First-principles data

1. Cs₂IrCl₄IBr (I4mm): r²SCAN ΔH_f -1.36 eV per atom
2. La3O4At (P4/mmm): PET-MAD-S 1.6 (machine-learned potential) elastic stiffness coefficient c44 21.27 GPa, Poisson's ratio (Hill) 0.248, longitudinal sound speed in the polycrystalline material 3.677 km/s, transverse acoustic velocity v_T in polycrystalline form 2.128 km/s, elastic Debye temperature θ_D 253.7 K
3. In₃Ga₄SbAs₆ (R3m): PET-OMat-S (machine-learned potential) shear modulus (VRH average) 28.14 GPa, Hill Young's modulus E_H 71.24 GPa, elastic stiffness coefficient c11 92.29 GPa, elastic stiffness coefficient c12 31.63 GPa, elastic stiffness coefficient c13 26.34 GPa, elastic stiffness coefficient c33 103.1 GPa
4. Li₃CuF₆ (R3), at the lattice parameters of Li₃AgF₆: MVS largest atomic spin magnetic moment 1.164 Bohr magnetons
5. Mn₂CuPb (F-43m): r²SCAN net magnetization 0.09 μB/atom
6. In₂Al₅P₅Sb₂ (R3m), uniaxially strained by +1.5% along [11-20]: PET-OMat-S (machine-learned potential) strain energy 1.417 meV/atom, stress along the uniaxial loading direction (positive for tension) 1.229 GPa
7. Mn₅Ge (R32): PBEsol (remark: not the ground state) transverse acoustic velocity v_T in polycrystalline form 2.386 km/s, elastic Debye temperature θ_D 363.1 K
8. BaAl2Ga2O7 (P63/m), at 3 GPa: r²SCAN+rVV10+SOC reciprocal of the direction-averaged inverse hole effective mass 2.202 m0
9. MgSc₃S (Cmcm): r²SCAN ρ 2.853 g cm⁻³, average nearest-neighbor distance ⟨d_NN⟩ 2.640 angstrom, unit-cell parameter a 3.592 angstrom, unit cell dimension b 12.43 angstrom, lattice parameter c 9.966 angstrom, average of the 6 shortest interatomic distances from the S site 2.520 angstrom
10. LiICl₂ (P6₃/mmc), at 0.5 gigapascals: HSE06 theoretical band gap E_g 2.01 eV
11. UIrGa5 (P4/mmm), +1% uniaxial strain along [100]: SevenNet-0 (machine-learned potential) minimum optical phonon frequency ω_min at the Γ point (imaginary modes negative) 70.41 cm^-1
12. HfSn₂SiO₈ (Pmmm): PBEsol ΔH_f -2.34 eV per atom
13. Mg₂HgMnTe₄ (P3m1): HSE06 (remark: not the ground state) theoretical band gap E_g 1.47 eV
14. CaCdGe₂As₄ (P1): r²SCAN electron effective mass m* 0.14 m0
15. NaYSSe (R3m), under +1.5% shear between [0001] and [1-100]: optB88-vdW theoretical smallest valence-to-conduction band gap at the same k-point 2.823 eV
16. Pd8Ag3 (C2/m): PBEsol D(E) averaged from about 0.4 eV below to about 0.4 eV above E_F 1.254 states/eV per atom
17. In₃GaAl₂N₆ (P1): HSE06 theoretical band gap E_g 1.95 eV
18. NbPt₆Ga (P4/mmm): PBEsol elastic stiffness coefficient c33 352.5 GPa, elastic stiffness coefficient c44 110.3 GPa, Poisson's ratio (Hill) 0.336, longitudinal sound speed in the polycrystalline material 4.598 km/s, transverse acoustic velocity v_T in polycrystalline form 2.287 km/s, elastic Debye temperature θ_D 309.2 K
19. BaAuZn₂Ge (I4mm): r²SCAN K_0 65 GPa
20. CsRbV₂N₄ (F-43m), -3.6% (001) biaxial strain: r²SCAN cell volume per atom 17.3 Å3/atom
21. La₂Co (R-3m): vdW-DF-C09 D(E) averaged from about 0.2 eV below to about 0.2 eV above E_F 0.996 states/eV per atom, mean Fermi speed 3.877 10⁵ m/s
22. C2H6N4Se2 (P21/c), +1.5% biaxial strain in the (001) plane: r²SCAN+D3(BJ) theoretical smallest valence-to-conduction band gap at the same k-point 1.464 eV
23. CaPb₂Te₃ (I4/mmm): PBEsol electron effective mass m* 0.14 m0
24. Ni₃CuAl₂ (P3m1), +2.4% (11-20) biaxial strain: HISS cell volume per atom 12.2 Å3/atom
25. Y₂Pt₂In (P4/mbm), (001) in-plane biaxial strain of +3%, no out-of-plane cell relaxation: PBEsol+D3(BJ)+SOC (remark: doubtful) D(E) averaged from about 0.2 eV below to about 0.2 eV above E_F 0.544 states/eV per atom
26. CdWN₂ (P6₃/mmc), at the lattice parameters of ZnWN₂: HSE06 theoretical smallest valence-to-conduction band gap at the same k-point 2.247 eV, reciprocal of the direction-averaged inverse hole effective mass 0.676 m0, shear modulus (VRH average) 182.8 GPa, Hill Young's modulus E_H 485.6 GPa, elastic stiffness coefficient c11 716.4 GPa, elastic stiffness coefficient c12 350.8 GPa
27. LaCoZn₃ (Pm-3m), at 15 gigapascals: PBEsol cell volume per atom 16.6 Å3/atom
28. H₂MnO₂ (C2/m), (001) in-plane biaxial strain of -3%, no out-of-plane cell relaxation: vdW-DF-C09 theoretical band gap E_g 1.07 eV
29. SrMgAg₂Au₃ (C2): MACE-MPA-0 (machine-learned potential) shear modulus (VRH average) 25.34 GPa, Hill Young's modulus E_H 67.76 GPa, Poisson's ratio (Hill) 0.337, longitudinal sound speed in the polycrystalline material 3.152 km/s, transverse acoustic velocity v_T in polycrystalline form 1.562 km/s, elastic Debye temperature θ_D 189.2 K
30. gold(III) chloride (P2₁/c): r²SCAN+D3(BJ) cell volume per atom 25.9 Å3/atom; vs experimental value: volume 26.81 Å³/atom (diffraction)
31. InGaNSb (P3m1), at 12 gigapascals: v2-sregTM D(E) averaged from about 0.2 eV below to about 0.2 eV above E_F 0.273 states/eV per atom
32. FeAlSn (I4mm): RPA@PBEsol (remark: doubtful: it includes the strain energy of another functional's geometry) ΔH_f 0.03 eV per atom